Computed values

Compound	Symmetry	System	Theory	Highest spin magnetic moment among all atomic sites [Bohr magnetons]	experiment
monoclinic Fe1 K1 Se2	C2/c	+2% isotropic strain within the (001) plane	r²SCAN+rVV10	3.344	unstrained Fe1 K1 Se2 (C2/c): ordered moment = 3 μB (for Fe, give or take 0.2)
Ni2TlGaO5	Cmcm	-	PBE+U	1.800	-